First-principles data

Compound  Space group  System  measured  Method  Remark  Average volume per atom [A^3/atom]
La2Pd4GaAl3  P-4m2  -  -  HSE06 hybrid DFT  -  19.7
C2ZnN2Se2  C2/m  at p = 0.5 GPa  -  HSE06+D3  -  18.8
CdHg2Zn2Se5  R3m  -  -  vdW-DF2  -  30.3
In2H2FBr3  P3m1  -  -  r2SCAN+D3(BJ)  -  18.3
LiNbO3-type MgTiO3  R3c  -  MgTiO3 (R-3): volume = 10.25 Å³/atom (diffraction)  DFT (PBEsol)  -  10.2
C16H11BrO  P21/c  -  volume = 10.64 Å³/atom (153 K, diffraction)  r2SCAN+D3(BJ)  -  10.3
Sc2Bi2Sb2Te9  Cm  at 4 GPa  -  rev-vdW-DF2  -  29.8
Li2BaCd2Ge2  R-3m  -2% [1-100] uniaxial strain  -  CHGNet 0.3.0 (machine-learned potential)  -  23.6
MgBi2O4  C2/m  at p = 6 GPa  -  DFT (PBEsol)  -  13.1
Mn2Fe5Co  P4mm  -  -  DFT (PBEsol)  -  10.8
Ta3Nb2CN4  P3m1  -  -  HSE06 hybrid DFT  -  10.8
C8H9NO  P-1  -  volume = 9.31 Å³/atom (153 K, diffraction)  HSE06+D3  -  9.1
MnRhP  P-62m  -  -  HSE12s  doubtful  14.1
Y2W  I4/mmm  -  -  AM05  -  25.2
C7H6ClNO2  P-1  at p = 3 GPa  C7H6ClNO2 (P-1) at ambient pressure: volume = 10.99 Å³/atom (293 K, diffraction)  rVV10  -  9.0
CrNb4  C2/m  -  -  MACE-MPA-0 (machine-learned potential)  -  16.9
Ba2PdIn7  P-4m2  -  -  r2SCAN meta-GGA  -  28.7
WPtNi2Al4  R3m  -  -  HSE06 hybrid DFT  -  13.3
Al8NAs4Sb3  R3m  -  -  r2SCAN meta-GGA  -  23.6
TlInF6  R-3  -  -  DFT (PBEsol)  -  15.6
Na2Sb2SeS3  Pm  -  -  HSE06 hybrid DFT  -  24.1
Ti5Ir  P4/mmm  -  -  DFT (PBEsol)  -  15.9
In2MoWN6  R3  -  -  r2SCAN meta-GGA  -  12.2
BaAu2P4  Fddd  at p = 2 GPa  BaAu2P4 (Fddd) at ambient pressure: volume = 22.54 Å³/atom (293 K, diffraction)  PET-OMAD-S (machine-learned potential)  -  21.0
Si3Al2C2N3  R3m  at p = 16 GPa  -  DFT (PBEsol)  -  8.1
K2Te5  C2/m  -  -  MS1  -  38.2
Pd5As  C2/m  -  Pd5As (C2): volume = 14.81 Å³/atom (diffraction)  DFT (PBEsol)  -  14.7
SrAu5Zn  I-4m2  -  -  DFT (PBEsol)  -  19.3
ZrSn2Se6  P-31m  -  -  rev-vdW-DF2  -  26.2
chalcopyrite copper thiogallate  I-42d  -  volume = 18.72 Å³/atom (diffraction)  vdW-DF3-opt2  -  18.7
PtTe2  P-3m1  +1% biaxial strain in the (0001) plane  unstrained PtTe2 (P-3m1): volume = 24.43 Å³/atom (diffraction)  OFR2  -  24.8
CrWN2  Pmm2  -  -  r2SCAN meta-GGA  -  9.2